Computed values

## Y<sub>2</sub>Rh<sub>2</sub>Al [Immm, no. 71]
DFT-r2SCAN results
ρ<sub>calc</sub>: 6.79 g/cm^3
decomposition energy ΔE<sub>d</sub> (compound minus competing phases): -20 meV per atom
crystal binding energy relative to isolated atoms: 5.49 eV per atom
density of states at the Fermi energy: 0.50 per eV per atom

## Li<sub>2</sub>NiSi [F-43m, no. 216], (111) surface
the study of adsorption in BEEF-vdW (on RPBE's structures) results
Bayesian error estimate σ for the adsorption energy of hydrogen (BEEF-vdW): 0.08 eV
σ(E<sub>ads</sub>) of CO from the BEEF-vdW ensemble: 0.13 eV
Bayesian error estimate (BEEF-vdW) for the difference in hydrogen and CO adsorption energies: 0.11 eV

## Ti<sub>3</sub>Mn<sub>2</sub>Rh [P-3m1, no. 164], (10-10) surface
DFT-r2SCAN results
WF: 3.78 eV

## 3R-YCuO<sub>2</sub>, neutral O-site vacancy
DFT-r2SCAN results
change in total supercell magnetisation on introducing a vacancy: 0.00 Bohr magnetons

## SrLaPt8B2 [P6/mmm]
DFT-r2SCAN results
enthalpy of formation: -0.82 eV per atom

## NbPd<sub>9</sub>Cd<sub>2</sub> [P4/mmm, no. 123]
DFT-r2SCAN results
enthalpy of formation: -0.35 eV per atom

## low-temperature orthorhombic La<sub>2</sub>NiO<sub>4</sub>
DFT-r2SCAN results
largest atomic magnetic moment: 1.52 Bohr magnetons
magnetization: 0.00 T
magnetic energy difference ΔE = E<sub>other</sub> − E<sub>FM</sub> (lowest-energy other order): -186 meV per magnetic atom
expt.: ordered moment 1.7 μB (for Ni, roughly, by neutron diffraction)

## Nb48FeSi15 [P1]
DFT-r2SCAN results
V/N: 17.0 Å3/atom